According to hybrid DFT (HSE06), CsKSe in Pnma has a calculated band gap of 2.99 eV.
Experiment gives KSbS2 (C2/c) a band gap of 1.67 eV (polycrystal, 300 K, database entry flagged as not calculated). At the hybrid DFT (HSE06) level, KSbS₂ in C2/c shows a calculated band gap of 2.21 eV.
According to r²SCAN+rVV10, ferric chloride in P1̄ has a calculated band gap of 1.06 eV.
According to DFT-PBE, Li5Cu2Al in P4mm has a calculated band gap of 0.00 eV.
According to hybrid DFT (HSE06), AcBiTe in I4/mmm has a calculated band gap of 0.00 eV.
According to hybrid DFT (HSE06), antimony phosphate in P2₁/m has a calculated band gap of 5.47 eV.
According to DD-r²SCANH with spin-orbit coupling, potassium hexafluorostannate in P2₁/c has a calculated band gap of 12.72 eV.
According to r²SCAN+U, Ca₂CrWO₆ in P1̄ has a calculated band gap of 0.91 eV.
According to hybrid DFT (HSE06), CsTl₃Te₄ in I422 has a calculated band gap of 1.18 eV.
At the hybrid DFT (HSE06) level, RaLu₂Se₂Br₄ in P2₁/m shows a calculated band gap of 2.78 eV.
At the DFT (r2SCAN) level, Ba2Fe2O3S2 in R-3c shows a calculated band gap of 2.32 eV.
At the an optimally tuned hybrid level, SiBPO6 in P1 shows a calculated band gap of 10.48 eV.